When a 2D slab of PbO is calculated with LDA, the ionisation energy is 4.8 eV. We ran RPBE on hexagonal CsCdBr₃ (10-10) (13.2 Å film) and found that its ionisation energy is 5.7 eV. When CdIn₂Se₄ (101) (space group I-42m, tetragonal) (15.5 Å film) is calculated with PBE+D3, the ionisation energy is 5.7 eV. When NaSbSeTe (11-20) (space group R3m, rhombohedral) (6.3 Å film) is calculated with SCAN, the ionisation energy is 4.7 eV. We ran PBEsol on Ga₂NP (11-20) (space group R3m, rhombohedral) (7.0 Å film) and found that its ionisation energy is 5.3 eV. We ran HSE06 on HfZrO₄ (010) (space group P2₁/m, monoclinic) (7.1 Å film) and found that its ionisation energy is 6.9 eV. When a 2D slab of Cu₂WS₂Se₂ (space group Cmm2, orthorhombic) (2 layers) is calculated with PBEsol+U (remark: doubtful), the ionisation energy is 5.9 eV. When Ca₂SbCl (11-20) (space group P3m1, trigonal) (9.2 Å film) is calculated with HSE06@PBE, the ionisation energy is 4.4 eV. When a sheet of HfZrSeS5 (space group Pm) (1 layer) is calculated with rev-vdW-DF2 (remark: doubtful), the ionisation energy is 5.8 eV. We ran PW91 on a 2D slab of SnGeSe₄ and found that its ionisation energy is 5.8 eV. When GeSiO₄ (001) (space group P2₁/c, monoclinic) (4.7 Å film) is calculated with PBEsol, the ionisation energy is 8.2 eV. We ran r²SCAN on K₂TiF₆ (10-10) (space group P-3m1, trigonal) (4.9 Å film) and found that its ionisation energy is 7.6 eV. When the (001) surface of InGaAlN3 (space group P21) (4.9 Å film) is calculated with PBE, the ionisation energy is 5.8 eV. We ran PBE on LiC (010) (space group Immm, orthorhombic) (12.0 Å film) and found that its ionisation energy is 6.2 eV. When Ge-III (001) (5.3 Å film, hydrogen-capped) is calculated with LDA, the ionisation energy is 4.9 eV. We ran PBEsol on a film, in (100) orientation, of Ba₂SnPbO₆ (about 9 Å thick) and found that its ionisation energy is 5.9 eV. When rutile TiO₂ (100) (space group P4₂/mnm, tetragonal) (9.2 Å film) is calculated with PBEsol, the ionisation energy is 7.7 eV. Experimentally, TiO2 (P42/mnm) has an ionisation energy of 7.57 eV (single crystal, (001) face, UPS work function plus XPS valence-band edge). We ran PBEsol on the (11-20) surface of GeSi3 (space group P3m1) (3.9 Å film, hydrogen-capped) and found that its ionisation energy is 5.6 eV. We ran SCAN on a 2D slab of WSeTe (space group P-3m1, trigonal) (4 layers) and found that its ionisation energy is 4.2 eV. When Li₂AgCl₃ (010) (space group Immm, orthorhombic) (5.2 Å film) is calculated with PBE, the ionisation energy is 5.8 eV. We ran PBE on a film, in (11-20) orientation, of Cs₂O (about 8 Å thick) and found that its ionisation energy is 2.0 eV. We ran AM05 on β-Si₃N₄ (0001) (7.3 Å film) and found that its ionisation energy is 5.6 eV. When NaCl-type BaS (110) (11.2 Å film) is calculated with PBE, the ionisation energy is 3.6 eV. In the lab, BaS (cubic, Fm-3m) shows an ionisation energy of 4.9 eV (298 K, photoelectric threshold). When ferroelectric LiNbO₃ (11-20) (10.1 Å film) is calculated with HSE06@PBE, the ionisation energy is 8.1 eV. When a 2D slab of Bi₂Te₃ (space group R-3m, rhombohedral) (3 layers) is calculated with LDA, the ionisation energy is 5.2 eV. In the lab, Bi2Te3 (R-3m) shows an ionisation energy of 5.3 eV (photoemission threshold). When Al₅PAs₄ (11-20) (space group R3m, rhombohedral) (4.0 Å film) is calculated with PBE, the ionisation energy is 5.7 eV. We ran r²SCAN on Mg₂SnO₄ (100) (space group Pbam, orthorhombic) (10.4 Å film) and found that its ionisation energy is 6.8 eV. When monoclinic ZrO₂ (010) (space group P2₁/c, monoclinic) (7.8 Å film) is calculated with PBEsol, the ionisation energy is 3.7 eV. When a 2D slab of InGaSSe is calculated with BLYP (remark: doubtful), the ionisation energy is 5.8 eV. We ran r2SCAN+D3(BJ) on a 2D slab of InGaSe₂ (space group P3m1, trigonal) (1 layer) (remark: doubtful) and found that its ionisation energy is 6.4 eV. When the (11-20) surface of InAl2P3 (space group P3m1) (7.9 Å film) is calculated with PBE+D3(BJ), the ionisation energy is 5.6 eV. We ran PBE on the (010) surface of InGaN2 (space group Pmc21) (11.8 Å film) and found that its ionisation energy is 5.1 eV.